| crystal | symmetry | case | theory | remark | result | experiment |
|---|---|---|---|---|---|---|
| chalcopyrite AgInTe₂ | - | - | revPBE | - | lattice constant a 6.647 Å; lattice constant c 13.119 Å | a = 6.457, c = 12.652 Å (chalcopyrite, powder X-ray diffraction) |
| NbCo₃ | P6₃mc | - | vdW-DF2 | - | lattice constant a 4.809 Å; lattice constant c 15.826 Å | - |
| Co2B | I4/mcm | - | BLYP | - | volume 9.1 Å³ per atom | volume = 8.85 Å³/atom (diffraction) |
| Bi₄GeTe₇ | P3̄m1 | - | LAK | - | lattice constant a 4.503 Å; lattice constant c 25.496 Å | a = 4.36, c = 23.92 Å (powder XRD) |
| NaClO3 | P213 | - | LAK | - | volume 13.5 Å³ per atom | volume = 14.12 Å³/atom (diffraction) |
| A-type Pr₂O₃ | P3̄m1 | with r2SCAN cell and atomic positions | PBE0 | 4f levels left out | calculated band gap 5.92 eV | optical gap = 3.9 eV (at an unstated temperature, on a single crystal) |
| GdPd | Cmcm | - | r²SCAN+D4 | - | volume 22.6 Å³ per atom | volume = 22.41 Å³/atom (diffraction) |
| SrMn2As2 | P-3m1 | - | r²SCAN+rVV10 | in its own antiferromagnetic order | net moment 0.00 μB per atom | - |
| spinel ZnCr₂Se₄ | - | - | rVV10 | - | volume 21.6 Å³ per atom | - |
| D024 HfPd3 | P63/mmc | - | r²SCAN+rVV10 | - | cohesive energy 5.90 eV per atom | - |
| CeRu₂Si₂ | I4/mmm | - | r2SCAN | - | volume 17.1 Å³ per atom | volume = 17.15 Å³/atom (diffraction) |
| SrO2 | I4/mmm | on the r2SCAN structure | RPA | - | energy of formation -2.17 eV per atom | formation enthalpy = -151.71 kcal/mol, or -2.1929 eV/atom |
| wurtzite BeO | P63mc | - | HSE06+D3 | the highest polar mode's | TO phonon at Γ 768 cm⁻¹ | zone-centre TO phonon = 678 cm⁻¹ (wurtzite, A1, Raman spectroscopy) |
| half-Heusler LuPtBi | - | - | revPBE+D3 | - | volume 23.6 Å³ per atom | - |
| ilmenite MgTiO₃ | - | - | r²SCAN0 | - | static permittivity 16.7 | static permittivity = 17.3 (ceramic, microwave, near 10 GHz; sintered at 1350 C from mechanically activated powder) |
| Be₃Mn₄Si₃O₁₂S | P4̄3n | - | MS2 | - | isotropic shear modulus 44.8 GPa; isotropic Young's modulus 120 GPa; isotropic Poisson's ratio 0.336; elastic constant C11 169 GPa; elastic constant C12 98.7 GPa; elastic constant C13 98.7 GPa | - |
| Cs₂CdGe₃Se₈ | P2₁2₁2₁ | - | optB88-vdW | - | energy of formation -0.65 eV per atom | - |
| SrMgF₄ | P2₁ | with r2SCAN cell and atomic positions | HISS | - | calculated least direct gap 10.28 eV | - |
| A15 V3Si | Pm-3n | - | PBE0 | - | net moment 0.00 μB per atom | - |
| LiLuF4 | I41/a | - | rVV10 | - | elastic constant C33 170 GPa; elastic constant C44 39.5 GPa; elastic constant C66 22.9 GPa | - |
| CaMgSiO₄ olivine | - | - | LAK | - | lattice constant a 11.111 Å; lattice constant b 6.378 Å; lattice constant c 4.819 Å | a = 11.11, b = 6.389, c = 4.828 Å (diffraction, on the paper's own axes) |
| chalcopyrite CdSiAs₂ | I4̄2d | - | MS2 | - | lattice constant a 5.880 Å; lattice constant c 10.847 Å | a = 5.884, c = 10.882 Å (chalcopyrite, 298 K) |
| ferroelectric NaNO₂ | - | - | AM05 | without LO-TO splitting | top optical phonon 1347 cm⁻¹ | highest zone-centre phonon = 1327 cm⁻¹ (powder, Raman) |
| Ni₃₁Si₁₂ | P321 | - | r2SCAN | - | volume 10.6 Å³ per atom | volume = 11.01 Å³/atom (diffraction) |
| CsCdInTe₃ | C2/c | - | BLYP | - | energy of formation -0.74 eV per atom | - |
| XA-type Fe₂CoSi | - | - | PBE | - | volume 11.0 Å³ per atom | - |
| haydeeite (Cu₃Mg(OH)₆Cl₂) | - | - | HSE06+D3 | - | lattice constant a 6.208 Å; lattice constant c 5.655 Å | a = 6.273, c = 5.747 Å (293 K, diffraction) |
| YAlO3 | Pnma | - | r²SCAN0 | - | static permittivity 15.8 | static permittivity = 15.7 (at 10 GHz) |
| monoclinic Cu₂GeS₃ | - | with r2SCAN cell and atomic positions | LC-ωPBE | - | calculated band gap 5.86 eV | band gap = 1.65 eV (powder, 295 K, quantum-efficiency edge) |
| weissbergite (TlSbS₂) | - | - | PBE | - | energy of formation -0.34 eV per atom | - |
| cubic perovskite CaZrO₃ | - | - | vdW-DF-cx | - | volume 13.8 Å³ per atom | volume = 12.99 Å³/atom (diffraction) |
| bcc Ta | - | - | r²SCAN+rVV10 | - | lattice constant a 3.295 Å | a = 3.29 Å (bcc, 298 K) |